Calculated properties

[GLLB-SC] CaSnCl4 (space group P4/nmm), at p = 3 GPa (remark: doubtful): electron effective mass = 0.78 m_e
[r2SCAN] InBAsSb (space group Pmm2), at p = 1.5 GPa: lattice constant a = 3.471 Å, lattice constant b = 4.078 Å, lattice constant c = 6.310 Å, density = 5.993 g/cm³, mean distance to the nearest neighbour = 2.286 Å, shortest distance from In to its first shell of neighbours = 2.622 Å
[PBEsol] Sr2FeVO6 (space group P4/mmm): formation energy = -2.5 eV/atom
[PBE] CoPtCu6 (space group P-6m2), biaxial ε∥ = +1.5%, (0001) plane: density of states within about 0.2 eV of the Fermi level = 0.818 states/eV per atom, spin polarisation near the Fermi level = -63.01 %, largest spin moment on one atom = 1.592 μB, energy relative to the unstrained cell = 4.643 meV/atom, mean in-plane stress, positive in tension = 4.058 GPa
[PET-OMAD-S (machine-learned potential)] In2Ga2Al3Sb7 (space group I-4m2): elastic constant C44 = 31.49 GPa, Poisson's ratio (Hill average) = 0.276, Vickers hardness (empirical estimate) = 3.690 GPa, longitudinal speed of sound in a polycrystal = 3.940 km/s, transverse speed of sound in a polycrystal = 2.193 km/s, elastic Debye temperature = 233.0 K
[EAM (force field)] TiCo2Ni (space group P4/mmm), -1.6% biaxial strain in the (100) plane: volume = 12 Å³/atom
[HSE06] AlSb (space group F-43m): computed band gap = 1.7 eV [experiment: band gap = 1.6 eV (300 K)]
[PBE] ScLiF4 (space group R-3m): density = 3.077 g/cm³, mean distance to the nearest neighbour = 2.121 Å, lattice constant a = 3.721 Å, lattice constant c = 17.27 Å, mean distance from the Li site to its 8 nearest neighbours = 2.333 Å
[PBEsol] VMgAs (space group Fmm2): formation energy = -0.2 eV/atom
[PET-OMAD-S (machine-learned potential)] In2AlGaO6 (space group Cm), +0.8% biaxial strain in the (001) plane: volume = 12 Å³/atom
[r2SCAN] TiSiO4 (space group P2), -2.4% uniaxial strain along [010]: computed smallest direct gap = 4.151 eV
[Stillinger-Weber (force field)] Hg5S2Se2Te (space group I-4m2): lowest optical phonon at the zone centre (negative if imaginary) = 35.28 cm⁻¹
[PBEsol] CdPbTe2 (space group R3m): computed band gap = 0.8 eV
[rev-vdW-DF2] GaAl2BN4 (space group Pmm2): formation energy = -0.6 eV/atom
[PBE+D3(BJ)] WReS2Te2 (space group P-6m2): density of states within about 0.2 eV of the Fermi level = 0.403 states/eV per atom
[r2SCAN] magnesium carbodiimide (space group R-3m): volume = 11 Å³/atom
[PBE+U] V3Cu3AlO8 (space group C2/m): volume = 14 Å³/atom
[PET-OMat-S (machine-learned potential)] VNiSi (space group F-43m): formation energy = -0.4 eV/atom
[PBEsol] Fe2Co3PtNi2 (space group Pmmm): lattice constant a = 3.554 Å, lattice constant b = 3.568 Å, lattice constant c = 7.090 Å, density = 11.10 g/cm³, mean distance to the nearest neighbour = 2.466 Å
[rVV10] CuSnO2 (space group P4mm) (remark: doubtful): lattice constant c = 4.325 Å
[HSE06@PBE] SiO2 (space group Ima2), +2% uniaxial strain along [100], other dimensions held: computed smallest direct gap = 7.612 eV [experiment: unstrained SiO2 (P42/mnm): optical gap = 8.75 eV (single crystal, 290 K, optical absorption threshold)]
[r2SCAN] ordered HgS0.5Se0.5 (space group R-3m): density of states within about 0.2 eV of the Fermi level = 0.466 states/eV per atom, mean Fermi velocity = 5.030 10⁵ m/s
[LDA] PtAgCuAl (space group Pmmm), -0.5% uniaxial strain along [010]: computed band gap = 0.0 eV
[PBE] ordered Ge0.25Si0.75 (space group P3m1), -0.8% [0001] uniaxial strain: energy relative to the unstrained cell = 0.796 meV/atom, uniaxial stress, positive in tension = -1.488 GPa
[PBEsol] ordered PbZr0.5Ti0.5O3 (space group P4mm), biaxial ε∥ = +0.8%, (001) plane: energy relative to the unstrained cell = 0.974 meV/atom, mean in-plane stress, positive in tension = 1.486 GPa
[PET-MAD-S 1.6 (machine-learned potential)] wurtzite gallium monoarsenide (space group P63mc): volume = 23 Å³/atom [experiment: GaAs (F-43m): volume = 22.59 Å³/atom (diffraction)]
[PET-OMat-S (machine-learned potential)] PbHfO2S (space group P4/mmm), at p = 9 GPa (remark: without LO-TO splitting): highest zone-center phonon = 549 cm-1
[rev-vdW-DF2] LiSbO2 (space group P4mm), -0.8% [110] uniaxial strain: volume = 15 Å³/atom
[rigid-ion Morse (force field)] magnesium orthogermanate (space group P-3m1), -1.6% [11-20] uniaxial strain: volume = 11 Å³/atom [experiment: unstrained Mg2GeO4 (Fd-3m): volume = 10.01 Å³/atom (diffraction)]
[r2SCAN+rVV10] ordered GeSb2Se0.5Te3.5 (space group Cm), -1.6% [010] uniaxial strain: lattice constant a = 28.14 Å, lattice constant b = 4.147 Å, lattice constant c = 7.318 Å, density = 6.269 g/cm³, mean distance to the nearest neighbour = 2.934 Å, shortest distance from Te to its first shell of neighbours = 2.793 Å
[r2SCAN] NbAg (space group P4/nmm), biaxial ε∥ = -0.5%, (001) plane: volume = 18 Å³/atom
[RPBE] boron antimonide, 2D sheet: mean in-plane Young's modulus of the sheet = 85.17 N/m